Benchmark for C6H2Cl3I (P21/c)

Volume
- calculated, r2SCAN+rVV10: 16.82 Å³/atom
- experiment: 17.20 Å³/atom (90 K, diffraction)